Simulation summary

TlLaO₃ (space group No. 62); r2SCAN meta-GGA; V/N: 15.2 Å³/atom
K₂TiS₃ (space group No. 15); r2SCAN+rVV10; V/N: 25.9 Å³/atom
FeTi₆GeO₁₆ (space group No. 59); r2SCAN+U; V/N: 10.3 Å³/atom
NaGdGe28Se6S24 (space group P-1); r2SCAN meta-GGA; V/N: 23.8 Å³/atom
Sr₄Mg₃ (space group No. 139); r2SCAN meta-GGA; V/N: 40.1 Å³/atom
In2Zr6P3Se6 (space group P63/m); r2SCAN meta-GGA; V/N: 23.6 Å³/atom
Be18Zr19Te18 (space group Amm2), no spin; r2SCAN+rVV10; V/N: 21.6 Å³/atom
ScVO₃ (space group No. 148); HSE06 hybrid DFT; V/N: 10.9 Å³/atom
SrZnAlF7 (space group C2/c); r2SCAN meta-GGA; V/N: 11.5 Å³/atom
RbPd2Sb2 (space group C2/m); r2SCAN+rVV10; V/N: 27.7 Å³/atom
1T-germanium disulphide; vdW-DF-cx; V/N: 19.5 Å³/atom; vs expt.: GeS2 (I-42d): volume 22.88 Å³/atom (diffraction)
KGa₅Ge₃Si₁₂Se₄ (space group No. 164); r2SCAN+rVV10; V/N: 23.2 Å³/atom